Simulation summary

- La4Hf3O12 (R-3): r2SCAN meta-GGA (remark: without LO-TO splitting) highest Γ-point phonon frequency 761 cm⁻¹
- CsLuInF7 (P4mm): r2SCAN meta-GGA (remark: without LO-TO splitting) highest Γ-point phonon frequency 564 cm⁻¹
- triclinic LiICl4 (P-1, no. 2): r2SCAN+D4 (remark: without LO-TO splitting) highest Γ-point phonon frequency 357 cm⁻¹
- monoclinic Na2TiO3 (C2/c, no. 15): HSE06 hybrid DFT (remark: without LO-TO splitting) highest Γ-point phonon frequency 691 cm⁻¹
- tetragonal BeMoO4 (I-4, no. 82): r2SCAN meta-GGA (remark: without LO-TO splitting) highest Γ-point phonon frequency 1052 cm⁻¹
- orthorhombic ThSe2 (Amm2, no. 38): r2SCAN meta-GGA (remark: without LO-TO splitting) highest Γ-point phonon frequency 221 cm⁻¹
- hexagonal LiCaP (P63/mmc, no. 194): r2SCAN+rVV10 (remark: without LO-TO splitting) highest Γ-point phonon frequency 470 cm⁻¹
- rhombohedral BaHSI (R3m, no. 160): r2SCAN+rVV10 (remark: without LO-TO splitting) highest Γ-point phonon frequency 2595 cm⁻¹
- Be2B3P7O24 (P-4): r2SCAN+rVV10 (remark: without LO-TO splitting) highest Γ-point phonon frequency 1342 cm⁻¹
- orthorhombic Na2SrGeO4 (Cmc21, no. 36): r2SCAN meta-GGA (remark: without LO-TO splitting) highest Γ-point phonon frequency 737 cm⁻¹
- orthorhombic MnSiP (Aea2, no. 41): r2SCAN meta-GGA (remark: without LO-TO splitting) highest Γ-point phonon frequency 485 cm⁻¹
- monoclinic Na3VO4 (P21, no. 4): r2SCAN meta-GGA (remark: without LO-TO splitting) highest Γ-point phonon frequency 881 cm⁻¹
- orthorhombic Te2SO7 (Pmn21, no. 31): r2SCAN+D4 (remark: without LO-TO splitting) highest Γ-point phonon frequency 1181 cm⁻¹
- orthorhombic GeI2 (Pnma, no. 62): r2SCAN+rVV10 (remark: without LO-TO splitting) highest Γ-point phonon frequency 172 cm⁻¹
- orthorhombic Na2O2 (Immm, no. 71): r2SCAN+rVV10 (remark: without LO-TO splitting) highest Γ-point phonon frequency 858 cm⁻¹; vs experiment: Na2O2 (P-62m): highest zone-centre phonon = 793 cm⁻¹ (powder, Raman spectroscopy)
- AgCa2YS4 (P2/m): r2SCAN meta-GGA (remark: without LO-TO splitting) highest Γ-point phonon frequency 296 cm⁻¹
- orthorhombic K2SnO3 (Pnma, no. 62): r2SCAN meta-GGA (remark: without LO-TO splitting) highest Γ-point phonon frequency 696 cm⁻¹
- trigonal TlSbO3 (P-31c, no. 163): r2SCAN+rVV10 (remark: without LO-TO splitting) highest Γ-point phonon frequency 663 cm⁻¹
- rhombohedral HgTiO3 (R3c, no. 161): r2SCAN+D4 (remark: without LO-TO splitting) highest Γ-point phonon frequency 774 cm⁻¹
- orthorhombic CsCuSe4 (P212121, no. 19): r2SCAN+rVV10 (remark: without LO-TO splitting) highest Γ-point phonon frequency 241 cm⁻¹
- monoclinic K2ZrF6 (C2/c, no. 15): r2SCAN meta-GGA (remark: without LO-TO splitting) highest Γ-point phonon frequency 538 cm⁻¹
- rhombohedral CsPb2ClF4 (R-3m, no. 166): r2SCAN+rVV10 (remark: without LO-TO splitting) highest Γ-point phonon frequency 439 cm⁻¹
- tetragonal NaAlO2 (I-42d, no. 122): r2SCAN meta-GGA (remark: without LO-TO splitting) highest Γ-point phonon frequency 811 cm⁻¹
- orthorhombic PbSe (Cmcm, no. 63): r2SCAN meta-GGA (remark: without LO-TO splitting) highest Γ-point phonon frequency 141 cm⁻¹
- Pb(SCN)Cl (Pnma): r2SCAN+rVV10 (remark: without LO-TO splitting) highest Γ-point phonon frequency 2120 cm⁻¹
- NaAlP2S6 (Fdd2): r2SCAN meta-GGA (remark: without LO-TO splitting) highest Γ-point phonon frequency 620 cm⁻¹
- zincblende LiF (F-43m, no. 216): r2SCAN meta-GGA (remark: without LO-TO splitting) highest Γ-point phonon frequency 454 cm⁻¹; vs experiment: LiF (Fm-3m): highest zone-centre phonon = 305.2 cm⁻¹
- orthorhombic Cs2Ni3S4 (Fmmm, no. 69): r2SCAN meta-GGA (remark: without LO-TO splitting) highest Γ-point phonon frequency 375 cm⁻¹
- spinel ZnGa2O4 (Fd-3m, no. 227): r2SCAN meta-GGA (remark: without LO-TO splitting) highest Γ-point phonon frequency 709 cm⁻¹; vs experiment: highest zone-centre phonon = 706 cm⁻¹ (powder, Raman)
- trigonal LuAg3Sc2S6 (P-31m, no. 162): r2SCAN+rVV10 (remark: without LO-TO splitting) highest Γ-point phonon frequency 305 cm⁻¹
- MgBeBr4 (C2/m): r2SCAN+rVV10 (remark: without LO-TO splitting) highest Γ-point phonon frequency 536 cm⁻¹
- monoclinic KAlSi2O6 (P21, no. 4): r2SCAN meta-GGA (remark: without LO-TO splitting) highest Γ-point phonon frequency 1149 cm⁻¹